Compound, Symmetry, Case, lab value, Method, Remark, Result
Hg2Cd6S7Se, #156, -, -, HSE06, doubtful: it includes the strain energy of another functional's geometry, formation energy -0.6 eV/atom
BaHgZn2, #160, -, -, PBEsol, -, elastic Debye temperature 162.8 K
MgGeSe2, #123, -, -, r2SCAN, -, density 4.962 g/cm³; mean distance to the nearest neighbour 2.764 Å; lattice constant a 3.928 Å; lattice constant c 5.529 Å; mean distance from the Se site to its 6 nearest neighbours 2.773 Å
TiCo4Al3, #123, (110)-plane biaxial strain: +2.4%, -, PET-OMat-S (machine-learned potential), -, "energy relative to the unstrained cell 12.49 meV/atom; mean in-plane stress, positive in tension 6.592 GPa"
In5PSb4, I-4, at 3 GPa, -, PET-OMat-S (machine-learned potential), -, volume 32 Å³/atom
Hf3GeN, #63, (100)-plane biaxial strain: +1.6%, -, r2SCAN, -, longest distance from N to its first shell of neighbours 2.279 Å; strain normal to the (100) plane -1.563 %
AgPtIn3, #10, -, -, WC, -, density of states within about 0.2 eV of the Fermi level 0.266 states/eV per atom
ScAgS2O8, #12, -, -, r2SCAN, -, median energy of the optical transitions 11.10 eV
MoRu2, #12, under uniaxial strain of +3% in the [100] direction, -, r2SCAN, -, longest distance from Ru to its first shell of neighbours 2.888 Å; mean transverse strain -0.778 %
hafnium digermanide, #63, -, volume = 18.03 Å³/atom (diffraction), CHGNet 0.3.0 (machine-learned potential), -, volume 18 Å³/atom
CuInSbSe4, Imma, -, -, PBEsol, -, formation energy -0.3 eV/atom
Ca2ZnAsSb, #36, -, -, N12-SX, -, theoretical band gap 0.9 eV
Sr2MgCl6, #12, -, -, PET-MAD-S 1.6+D3(BJ) (machine-learned potential), -, lowest optical phonon at the zone centre (negative if imaginary) 57.26 cm⁻¹
Ti3GaN2, P63/mmc, -, -, HISS, -, volume 11 Å³/atom
Mg2Cd3ZnO6, #10, -, -, PBE0@PBE, -, theoretical smallest direct gap 2.798 eV
ScCo2Ga2, I4/mmm, -, -, r2SCAN, -, theoretical band gap 0.0 eV
Ba3Au2Zn2P4, #164, -, -, MACE-MPA-0 (machine-learned potential), -, bulk modulus 60 GPa
V2CoIrSi2, #115, under uniaxial strain of -1% in the [110] direction, -, PBEsol, -, volume 14 Å³/atom
Mg2Hg2Zn3CdS8, Pm, -, -, optPBE-vdW, doubtful: it includes the strain energy of another functional's geometry, formation energy -0.9 eV/atom
Ni5Si, #59, moments aligned ferromagnetically, -, MS-PBEl, doubtful, net magnetic moment 0.3 μB/atom
HgMgSeTe, #156, -, -, r2SCAN, doubtful: the gap is so narrow that the bands may be crossed or inverted, theoretical band gap 0.1 eV
niobium(II) oxide, #129, -, NbO (Pm-3m): volume = 12.44 Å³/atom (diffraction), OFR2, -, volume 11 Å³/atom
C17H15NO4, #1, (001)-plane biaxial strain: -1%, "unstrained C17H15NO4 (P1): volume = 10.02 Å³/atom (293 K, diffraction)", rVV10, -, volume 9 Å³/atom
Ca2Ni6Cu3Ag, #44, -, -, MACE-MPA-0 (machine-learned potential), -, volume 15 Å³/atom
CaPdSn4, Cmcm, -, -, PET-OMAD-S (machine-learned potential), -, formation energy -0.5 eV/atom
Mn3Al2Si, #65, -, -, r2SCAN, -, volume 13 Å³/atom
HgCd3Se3Te, #156, lattice parameters set to HgZn3Se3Te values, -, HSE06, -, theoretical smallest direct gap 0.653 eV
TiIrCuIn, #216, (111)-plane biaxial strain: +0.8%, -, PBEsol, -, volume 15 Å³/atom
W2MoSiC4, P3m1, -2% biaxial strain in the (0001) plane, -, HSE06, -, theoretical band gap 0.0 eV
LaBiCu2O4, P-3m1, -, -, PBEsol, -, formation energy -1.6 eV/atom
GeSiO4, #109, (001)-plane biaxial strain: -1.5%, -, PBEsol, -, lowest optical phonon at the zone centre (negative if imaginary) 176.8 cm⁻¹; mean electronic relative permittivity 3.890; long-wavelength refractive index (mean over directions) 1.972; birefringence (extraordinary less ordinary index) 0.080
Sn3Ge12Si, #156, -, -, r2SCAN, -, formation energy 0.1 eV/atom